Computed values

* SrCaAu2Al2 (P-3m1): DFT-LDA volume 22.1 Å³/atom
* RuZr$_{2}$Si$_{2}$ (Immm, No. 71): GGA-PBEsol volume 16.4 Å³/atom
* AlGaN$_{2}$ (R$\bar{3}$m, No. 166), under uniaxial strain of +0.75% in the [0001] direction: GGA-PBEsol volume 8.9 Å³/atom
* orthorhombic VBiO$_{4}$: PET-OMat-S (machine-learned potential) volume 13.8 Å³/atom; vs experimental value: volume = 13.51 Å³/atom (diffraction)
* AuPtRhY (Pmmm, No. 47): r²SCAN volume 17.4 Å³/atom
* ZnIn (I4$_{1}$/amd, No. 141): r²SCAN volume 20.2 Å³/atom
* Ga$_{3}$In$_{3}$Y$_{2}$As$_{8}$ (P3m1, No. 156): r²SCAN volume 27.5 Å³/atom
* BeZn2SeTe2 (Imm2): r2SCAN+D3(BJ)+SOC volume 24.0 Å³/atom
* PbIn$_{2}$CaBr$_{6}$ (R3, No. 146): r2SCAN+SOC volume 36.9 Å³/atom
* Zn6SnO8 (Fm-3m): PET-OMAD-S (machine-learned potential) volume 10.6 Å³/atom
* KLiAgVTe4 (I-4): r2SCANh volume 33.0 Å³/atom
* Sn$_{3}$Y$_{4}$Ge (Cm, No. 8): MACE-MPA-0 (machine-learned potential) volume 26.6 Å³/atom
* Ta$_{4}$GeSn$_{3}$ (P$\bar{4}$3m, No. 215): r2SCAN+rVV10 volume 28.9 Å³/atom
* In2AlP2As (P3m1), -3% biaxial strain in the (0001) plane: GGA-PBEsol volume 23.5 Å³/atom
* MoTaNb2W4 (C2/m): r2SCAN+SOC volume 16.5 Å³/atom
* LiPt$_{2}$B (P$\bar{3}$m1, No. 164): r²SCAN volume 13.6 Å³/atom